Calculated properties

Q: What does SevenNet-0+D3(BJ) (machine-learned potential) give for Sc₆YN₇ (Immm, #71)?
A: The Hill shear modulus is 105.6 GPa and the polycrystalline Young's modulus (Hill) is 268.8 GPa.

Q: What does DFT-PBE give for NaLaTi₂O₆ (Fm3̄m, #225)?
A: The Hill shear modulus is 100.8 GPa, the polycrystalline Young's modulus (Hill) is 254.8 GPa, the c11 is 328.7 GPa, the c12 is 105.8 GPa and the c44 is 94.22 GPa.

Q: What does SevenNet-l3i5 (machine-learned potential) give for HfZrAlN3 (P3m1)?
A: The Hill shear modulus is 104.4 GPa, the polycrystalline Young's modulus (Hill) is 276.5 GPa, the c11 is 406.1 GPa, the c12 is 217.6 GPa, the c13 is 175.1 GPa and the c33 is 419.8 GPa.

Q: What does PET-MAD-S 1.6 (machine-learned potential) give for Ti₃Nb₂Al₃ (P6₃/mcm, #193)?
A: The Hill shear modulus is 55.74 GPa, the polycrystalline Young's modulus (Hill) is 144.2 GPa, the c11 is 215.1 GPa, the c12 is 86.89 GPa, the c13 is 68.37 GPa and the c33 is 178.6 GPa.

Experiment gives CoF2 (P42/mnm) a shear modulus of 39.22 GPa (rutile, 298 K, Hill average from single-crystal elastic constants, resonance), an ordered moment of 2.57 μB (for Co, at a low temperature) and a longitudinal speed of sound of 5.916 km/s (rutile, 298 K, isotropic Hill average from single-crystal elastic constants, ultrasonic pulse).
Q: What does DFT-PBE give for rutile CoF₂?
A: The Hill shear modulus is 33.13 GPa, the polycrystalline Young's modulus (Hill) is 89.80 GPa, the max. atomic spin moment m_s is 2.590 μB and the polycrystalline longitudinal elastic wave velocity v_l is 5.755 km/s.

Q: What does MACE-MPA-0 (machine-learned potential) give for BiIn₂GaO₆ (R3, #146)?
A: The Hill shear modulus is 50.71 GPa, the polycrystalline Young's modulus (Hill) is 136.0 GPa, the c11 is 237.5 GPa, the c12 is 127.8 GPa, the c13 is 100.2 GPa and the c33 is 176.4 GPa.

Q: What does DFT-r2SCAN give for NaCuSe (P4/nmm, #129)?
A: The Hill shear modulus is 23.34 GPa, the polycrystalline Young's modulus (Hill) is 60.00 GPa, the c11 is 95.22 GPa, the c12 is 15.38 GPa and the c13 is 31.47 GPa.

Task: estimate the SevenNet-0 (machine-learned potential) result for Au2HgSiTe4 (I-42m).
Answer: Hill shear modulus 5.46 GPa, polycrystalline Young's modulus (Hill) 15.73 GPa, c11 50.52 GPa, c12 41.62 GPa, c13 41.12 GPa and c33 49.18 GPa

Task: estimate the MACE-MPA-0 (machine-learned potential) result for NaAgTa₂O₆ (R3, #146).
Answer: Hill shear modulus 70.12 GPa, polycrystalline Young's modulus (Hill) 179.4 GPa, c11 254.6 GPa, c12 75.15 GPa, c13 87.23 GPa and c33 213.8 GPa

Task: estimate the DFT (LDA) result for InSbSTe₂ (R3m, #160) (remark: doubtful: the cell is unstable against strain in DFT).
Answer: Hill shear modulus 11.19 GPa, polycrystalline Young's modulus (Hill) 31.21 GPa, c11 84.29 GPa, c12 47.64 GPa, c13 39.29 GPa and c33 49.18 GPa

Q: What does MACE-MPA-0 (machine-learned potential) give for BiAlSe₃ (R3c, #161)?
A: The Hill shear modulus is 13.10 GPa, the polycrystalline Young's modulus (Hill) is 35.83 GPa, the c11 is 72.99 GPa, the c12 is 48.32 GPa, the c13 is 28.00 GPa and the c33 is 59.34 GPa.

Task: estimate the PET-OMAD-S (machine-learned potential) result for Sn₄Ge₉Si₃ (P3m1, #156).
Answer: Hill shear modulus 30.63 GPa, polycrystalline Young's modulus (Hill) 78.15 GPa, c11 100.4 GPa, c12 39.55 GPa, c13 31.56 GPa and c33 116.3 GPa

Q: What does EAM (force field) give for FeCo₂Ni (P4/mmm, #123)?
A: The Hill shear modulus is 57.15 GPa, the polycrystalline Young's modulus (Hill) is 153.3 GPa, the c11 is 191.9 GPa, the c12 is 145.0 GPa, the c13 is 146.7 GPa and the c33 is 190.3 GPa.

Q: What does DFT-PBEsol give for Fe2P-type BaCl₂?
A: The Hill shear modulus is 15.65 GPa, the polycrystalline Young's modulus (Hill) is 41.29 GPa, the c11 is 60.07 GPa, the c12 is 32.29 GPa and the c13 is 26.30 GPa.

Task: estimate the DFT (LDA) result for InGaSeTe (R3m).
Answer: Hill shear modulus 16.67 GPa, polycrystalline Young's modulus (Hill) 41.95 GPa, c11 76.93 GPa, c12 22.30 GPa and c13 13.91 GPa

Task: estimate the MACE-MPA-0 (machine-learned potential) result for MoGeHf (I4mm, #107).
Answer: Hill shear modulus 69.13 GPa, polycrystalline Young's modulus (Hill) 183.3 GPa, c11 262.9 GPa, c12 149.6 GPa, c13 136.9 GPa and c33 218.0 GPa

When CdSe (F-43m) is measured, the Young's modulus is 53 GPa (film, on GaSb (211)B substrate, nanoindentation). When unstrained CdSe (P63mc) is measured, the shear modulus is 15 GPa (polycrystal, 298 K).
Q: What does DFT-PBEsol give for CdSe (F4̄3m, #216) (lattice parameters set to CdS values)?
A: The Hill shear modulus is 8.41 GPa, the polycrystalline Young's modulus (Hill) is 24.49 GPa, the c11 is 97.05 GPa, the c12 is 89.92 GPa and the c44 is 14.77 GPa.

Task: estimate the MACE-MPA-0 (machine-learned potential) result for Fe₃Pt₅ (Pm, #6).
Answer: Hill shear modulus 71.28 GPa, polycrystalline Young's modulus (Hill) 192.6 GPa, VRH Poisson's ratio 0.351, polycrystalline longitudinal elastic wave velocity v_l 4.368 km/s, transverse acoustic velocity v_T in polycrystalline form 2.092 km/s and θ_D^el 286.8 K

Task: estimate the PET-OMat-S (machine-learned potential) result for Ti₂TaWRu₄ (P4/mmm, #123).
Answer: Hill shear modulus 41.69 GPa, polycrystalline Young's modulus (Hill) 118.0 GPa, c11 323.3 GPa, c12 152.6 GPa, c13 211.3 GPa and c33 301.1 GPa

Q: What does PET-OMat-S (machine-learned potential) give for Al₄TeSeS₂ (Pm, #6)?
A: The Hill shear modulus is 15.01 GPa, the polycrystalline Young's modulus (Hill) is 39.11 GPa, the VRH Poisson's ratio is 0.303, the polycrystalline longitudinal elastic wave velocity v_l is 4.269 km/s, the transverse acoustic velocity v_T in polycrystalline form is 2.271 km/s and the θ_D^el is 251.8 K.

Q: What does PET-OMat-S (machine-learned potential) give for Hf₂ZrTaN₄ (Cmmm, #65)?
A: The Hill shear modulus is 117.6 GPa, the polycrystalline Young's modulus (Hill) is 308.2 GPa, the VRH Poisson's ratio is 0.310, the polycrystalline longitudinal elastic wave velocity v_l is 5.884 km/s, the transverse acoustic velocity v_T in polycrystalline form is 3.085 km/s and the θ_D^el is 455.0 K.

Q: What does PET-MAD-S 1.6 (machine-learned potential) give for HfGeSi₂O₈ (C2/m, #12)?
A: The Hill shear modulus is 158.5 GPa and the polycrystalline Young's modulus (Hill) is 396.3 GPa.

Q: What does PET-MAD-S 1.6 (machine-learned potential) give for Zn₆SSe₅ (P3m1, #156)?
A: The Hill shear modulus is 29.56 GPa, the polycrystalline Young's modulus (Hill) is 76.63 GPa, the c11 is 104.4 GPa, the c12 is 45.37 GPa, the c13 is 35.69 GPa and the c33 is 122.8 GPa.

Q: What does PET-MAD-S 1.6 (machine-learned potential) give for Zr₄MgGeC₂ (P6̄m2, #187)?
A: The Hill shear modulus is 60.39 GPa, the polycrystalline Young's modulus (Hill) is 149.8 GPa, the c11 is 211.2 GPa, the c12 is 49.66 GPa, the c13 is 47.52 GPa and the c33 is 161.6 GPa.

Task: estimate the PET-OMAD-S (machine-learned potential) result for HfTiVN3 (P3m1).
Answer: Hill shear modulus 140.3 GPa, polycrystalline Young's modulus (Hill) 356.8 GPa, c11 427.1 GPa, c12 146.7 GPa, c13 201.5 GPa and c33 395.2 GPa

Task: estimate the PET-OMat-S (machine-learned potential) result for TaSiC₂ (P3m1, #156).
Answer: Hill shear modulus 84.85 GPa, polycrystalline Young's modulus (Hill) 222.1 GPa, c11 340.5 GPa, c12 105.9 GPa, c13 115.9 GPa and c33 393.4 GPa

Experimentally, C (Fd-3m) has a shear modulus of 534.3 GPa (diamond, Brillouin scattering), a Young's modulus of 1200 GPa (diamond, approximate value), a Poisson's ratio of 0.07 (diamond, CVD) and a Knoop hardness of 8820 kgf/mm² (diamond, 110 g load).
Q: What does optB88-vdW give for C (Fd-3m)?
A: The Hill shear modulus is 500.4 GPa, the polycrystalline Young's modulus (Hill) is 1069 GPa, the structural energy difference relative to the P63/mmc form is -53.12 meV/atom, the VRH Poisson's ratio is 0.068 and the Vickers hardness H_V from an empirical formula is 75.56 GPa.

Task: estimate the PET-OMat-S (machine-learned potential) result for ZrTaN₂ (P3̄m1, #164).
Answer: Hill shear modulus 134.3 GPa, polycrystalline Young's modulus (Hill) 343.8 GPa, c11 401.0 GPa, c12 132.7 GPa, c13 205.0 GPa and c33 498.2 GPa

Measurements on ZnO (P63mc) find a transverse speed of sound of 2.945 km/s (300 K). Measurements on ZnO (hexagonal, P63mc) find a Young's modulus of 122 GPa (polycrystal, 293 K). Measurements on ZnO (zincite, P63mc) find a shear modulus of 46.8 GPa (single crystal, 298 K).
Q: What does DFT-r2SCAN give for rock-salt ZnO (Fm-3m)?
A: The Hill shear modulus is 70.67 GPa, the polycrystalline Young's modulus (Hill) is 188.4 GPa, the c12 is 154.8 GPa, the c44 is 90.12 GPa and the transverse acoustic velocity v_T in polycrystalline form is 3.200 km/s.

Q: What does PET-MAD-S 1.6 (machine-learned potential) give for In₄P₂NSb (Cm, #8)?
A: The Hill shear modulus is 30.03 GPa, the polycrystalline Young's modulus (Hill) is 78.54 GPa, the VRH Poisson's ratio is 0.308, the Vickers hardness H_V from an empirical formula is 4.535 GPa, the polycrystalline longitudinal elastic wave velocity v_l is 4.412 km/s and the transverse acoustic velocity v_T in polycrystalline form is 2.325 km/s.

Q: What does PET-OMat-S (machine-learned potential) give for WMoCo₆ (P6̄m2, #187)?
A: The Hill shear modulus is 132.0 GPa, the polycrystalline Young's modulus (Hill) is 335.1 GPa, the c11 is 433.2 GPa, the c12 is 166.8 GPa, the c13 is 129.7 GPa and the c33 is 461.4 GPa.

Task: estimate the MACE-MPA-0 (machine-learned potential) result for FeAgGa₂ (Amm2, #38).
Answer: Hill shear modulus 23.77 GPa, polycrystalline Young's modulus (Hill) 65.36 GPa, VRH Poisson's ratio 0.375, polycrystalline longitudinal elastic wave velocity v_l 3.812 km/s, transverse acoustic velocity v_T in polycrystalline form 1.707 km/s and θ_D^el 230.3 K